Within GFN1-xTB (tight binding), α-germanium is found to have a GH of 33.09 GPa, an E_VRH of 85.64 GPa, a c11 of 104.1 GPa, a c12 of 51.92 GPa, a c44 of 38.78 GPa and a Poisson's ratio (Hill) of 0.294. Experiment gives it a shear modulus of 56.6 GPa (diamond, isotropic polycrystal average), a Young's modulus of 131.6 GPa (isotropic aggregate from single-crystal data), a C11 of 128.5 GPa, a C12 of 47.9 GPa (diamond, single crystal), a C44 of 68.3 GPa (diamond, 298 K, ultrasound) and a Poisson's ratio of 0.278 (cubic).
Within PBEsol, Ga4As3N (P-43m) is found to have a compression modulus of 84 GPa.